First-principles data

| formula | space group | system | functional | result | experiment |
|---|---|---|---|---|---|
| SrOs2Sb2 | I4/mmm, No. 139 | without spin polarization | r²SCAN | shear modulus 48 GPa; Young's modulus 123 GPa | - |
| Li9Mn2N8 | Pmm2, No. 25 | - | PBE | largest atomic moment 0.20 μB; magnetisation 0.05 T; size of the spin polarisation at Fermi level 79 %; lead of parallel spins over the best other order 6 meV per magnetic atom | - |
| NaSbS2 | R-3m, No. 166 | - | r²SCAN | calculated band gap 1.2 eV | NaSbS2 (monoclinic, C2/c): band gap 1.73 eV (powder, 300 K, UV-Vis diffuse reflectance) |
| HoAl3 | R-3m, No. 166 | - | PBE | formation energy -0.4 eV/atom | - |
| Sc2CoSi2 | C2/m, No. 12 | - | r²SCAN | formation energy -0.8 eV/atom | - |
| C3H3N3 | R-3c, No. 167 | - | r²SCAN+rVV10 | formation energy 0.1 eV/atom | - |
| TaV2C2 | P63/mmc, No. 194 | without spin polarization | r²SCAN | bulk modulus 251 GPa | - |
| Cs2PtI6 | Fm-3m, No. 225 | - | HSE06 under pressure (with r²SCAN+rVV10's cells and pressures) | least direct HSE06 gap's slope with the logarithm of the volume 2.93 eV | - |
| Be3CrO5H | P-3m1, No. 164 | - | r²SCAN+rVV10 | lead of parallel spins over the best other order -154 meV per magnetic atom | - |
| ZnB2S4 | I-4, No. 82 | - | HSE06 | calculated band gap 3.7 eV | - |
| Sr2Pd | Pnma, No. 62 | - | r²SCAN | density 4.77 g/cm³; cohesive energy 2.97 eV/atom; states at Fermi level 0.378 per eV per atom | - |
| YFe3Co2 | Cmmm | - | r²SCAN | density 7.19 g/cm³; energy above competing phases 54 meV/atom; cohesive energy 4.70 eV/atom; states at Fermi level 0.55 per eV per atom | - |
| LuAuTe2 | P3m1, No. 156 | - | the learned potential PET-MAD | height above the crystal of the lowest other structure found, in a learned potential at its own relaxed structures -31 meV per atom | - |
| Ag3Cr2P2S10 | Cm, No. 8 | - | r²SCAN+rVV10 | formation energy -0.4 eV/atom | - |
| Ti3Ta2Al12Si3 | I4/mmm, No. 139 | - | PBE | magnetic moment 0.0 μB/atom | - |
| rock-salt MnO | Fm-3m | start: HSE06 | DFT (HSE06) | band gap of the HSE06 run from which G0W0 starts 2.89 eV | - |
| Rb3P2Br9 | P-3m1 | - | r²SCAN+rVV10 | magnetic moment 0.0 μB/atom | - |
| Mo2O5 | C2/c, No. 15 | - | r²SCAN+U | formation energy -1.9 eV/atom | - |
| ThFe5 | P6/mmm | - | PBE | formation energy -0.1 eV/atom | - |
| Mn2PtTe3I2 | P-3m1 | - | r²SCAN+rVV10 | volume 28 Å³/atom | - |
| SrLaFeO4 | I4mm, No. 107 | - | r²SCAN | volume 14 Å³/atom | - |
| PaRu3B | Pm-3m, No. 221 | - | r²SCAN | magnetic moment 0.0 μB/atom | - |
| PbI2 | R-3m | - | PBE | magnetic moment 0.0 μB/atom | - |
| CsMnI3 | Pm-3m, No. 221 | - | r²SCAN+rVV10 | formation energy -1.2 eV/atom | - |
| CdSbS2Cl | Pnma, No. 62 | - | r²SCAN | density 4.63 g/cm³; energy above competing phases -11 meV/atom; cohesive energy 2.90 eV/atom | - |
| K3ZrBBr10 | R3m, No. 160 | - | r²SCAN | volume 41 Å³/atom | - |
| Ce2AuN2Br | P4/nmm, No. 129 | - | r²SCAN | magnetic moment 0.0 μB/atom | - |
| NaLuS2 | I41/amd | - | r²SCAN | volume 21 Å³/atom | NaLuS2 (R-3m): volume 21.49 Å³/atom (293 K, diffraction) |
| Gd(OH)S·H2O | Cm | - | r²SCAN+rVV10 | magnetic moment 0.0 μB/atom | - |
| 2H-CuScO2 | - | - | r²SCAN | bulk modulus 150 GPa | - |
| Tl2SiTe3 | P-1, No. 2 | - | r²SCAN+rVV10 | density 6.70 g/cm³; cohesive energy 3.08 eV/atom | - |
| ScCrO3 | R3c, No. 161 | - | r²SCAN+U | formation energy -3.1 eV/atom | - |